1. NbSeTe in No. 156, neutral niobium self-interstitial, supercell size: 36 atoms: DFT (LDA) D(E) averaged from about 0.4 eV below to about 0.4 eV above EF 0.567 states/eV per atom
2. (111)-oriented L12 Al3Li surface, film thickness 7.0 Å: DFT-PBE surface formation energy 0.78 J/m^2
3. ZnSnSb2 in I-42d, (110) surface, 6.7 Å film: HSEsol (remark: doubtful: the gap is so narrow that the bands may be crossed or inverted) calculated energy band gap 0.11 eV [measured: bulk ZnSnSb2 (chalcopyrite, I-42d): band gap = 0.4 eV]
4. NbTaScYO8 in No. 3: DFT-r2SCAN mean Ta–neighbor distance (6 nearest neighbors) 2.009 Å, mean Nb–neighbor distance (6 nearest neighbors) 2.010 Å
5. GaSBr in No. 59, 2D sheet, 1-layer: HSE06@PBE calculated minimum direct energy gap 2.392 eV
6. ordered ZrGe0.5Si1.5 in No. 5: PET-OMat-S (machine-learned potential) atomic volume 17.2 A^3/atom
7. ordered Nb0.5Ta0.5Si in No. 25, gallium-on-silicon substitution (next to 2 Nb, 6 Si and 4 Ta), x_Ga = 12.5%: DFT-PBEsol D(E) averaged from about 0.4 eV below to about 0.4 eV above EF 0.444 states/eV per atom
8. Cd3Ir3Th2La in No. 38: TPSS D(E) averaged from about 0.4 eV below to about 0.4 eV above EF 0.657 states/eV per atom
9. ordered In0.25Al0.75As0.25Sb0.75 in No. 160, mercury-on-indium substitution, 1/4 substitution: DFT-r2SCAN (remark: doubtful: the moment doesn't fit the electron count, so bands are partly filled on this k-mesh) total spin magnetic moment of the cell 0.562 μ_B, largest atomic spin magnetic moment 0.071 μ_B
10. B2AsSb in No. 160, tin-on-antimony substitution, 1/7 substitution: revPBE+D3(BJ) calculated maximum gap around the Fermi energy 0.689 eV, calculated gap between the highest occupied and lowest unoccupied levels 0.000 eV
11. PdPt3GeSi3 in No. 6, aluminum-on-silicon substitution (next to 2 Pd, 4 Pt and 2 Si), x_Al = 16.7%: LAK D(E) averaged from about 0.4 eV below to about 0.4 eV above EF 0.227 states/eV per atom
12. (001)-oriented MgGeO3 surface in No. 12, film thickness 5.9 Å: DFT (LDA) ionization potential 7.10 eV
13. ordered Al0.2In0.4Ga0.4P in No. 119: r²SCAN+rVV10 atomic volume 22.2 A^3/atom
14. ordered CuGa0.5Al0.5O2 in No. 164, neutral gallium-on-copper antisite defect, 32-site supercell, all Δμ = 0 relative to the elemental phases: DFT-PBEsol ΔEf 0.28 eV
15. Sb4Se3Te3 in P-1: PBE+D3(BJ) a 4.149 Å, lattice parameter b 7.197 Å, lattice parameter c 9.977 Å
16. PtSnS2Se2 in No. 10, neutral sulfur-on-selenium antisite defect, supercell size: 24 atoms: HSE06@PBE calculated maximum gap around the Fermi energy 0.862 eV, calculated gap between the highest occupied and lowest unoccupied levels 0.862 eV
17. (010)-oriented BiSb3SeTe5 surface in No. 8, film thickness 6.4 Å: DFT-PBE ⟨dNN⟩ 2.811 Å, slab thickness between the outermost nuclei 4.708 Å, shortest interatomic distance 2.479 Å
18. zinc-blende CdSe in F-43m: DFT-PBEsol frequency of the highest optical mode at Γ in the computed cell 182.7 1/cm
19. Ga3AsSb2 in No. 156, neutral gallium self-interstitial, 24-site supercell, all Δμ = 0 relative to the elemental phases: RPBE (remark: doubtful: it includes the strain energy of another functional's geometry) ΔEf 2.11 eV
20. chalcostibite CuSbS2 in Pnma: DFT-PBEsol atomic volume 20.0 A^3/atom [measured: volume = 20.70 Å³/atom (diffraction)]
21. AlW2N in No. 194, neutral aluminum monovacancy, supercell size: 32 atoms: DFT-PBEsol D(E) averaged from about 0.4 eV below to about 0.4 eV above EF 0.540 states/eV per atom
22. InGa3As4 in Cm, (010) surface, 4.1 Å film: DFT-PBEsol ionization potential 5.42 eV
23. TlAgSe in No. 62: PET-OMAD-S (machine-learned potential) atomic volume 23.4 A^3/atom [measured: volume = 25.11 Å³/atom (diffraction)]
24. Al3AsSb2 in No. 8, neutral antimony monovacancy, referenced to the elemental phases, 30 atoms per supercell, biaxial ε∥ = -1% in (001): DFT-PBE (remark: doubtful) ΔEf 3.13 eV
25. (100)-oriented VTiO4 surface in No. 113, film thickness 4.6 Å: WC net spin moment 0.16 μB per atom
26. Bi2Cs3Br9 perovskite: SevenNet-l3i5 (machine-learned potential) formation energy -1.36 eV atom⁻¹
27. (0001)-oriented Ag3Au surface in No. 194, film thickness 4.8 Å: DFT-PBE ⟨dNN⟩ 2.928 Å, slab thickness between the outermost nuclei 2.458 Å, shortest interatomic distance 2.927 Å
28. (100)-oriented MgSb2O6 surface in No. 136, film thickness 7.1 Å: DFT-r2SCAN ionization potential 8.56 eV
29. Ir2AgMn9N3 in No. 164: DFT-PBE net spin moment 1.89 μB per atom
30. (001)-oriented Ta2HfC3 surface in No. 71, film thickness 9.6 Å: DFT-PBE surface formation energy 3.64 J/m^2
31. In2Sc2YN5 in No. 166: PET-OMAD-S (machine-learned potential) formation energy -1.12 eV atom⁻¹
32. (110)-oriented L10 MnNi surface in No. 123, film thickness 10.2 Å: DFT-PBE surface formation energy 1.74 J/m^2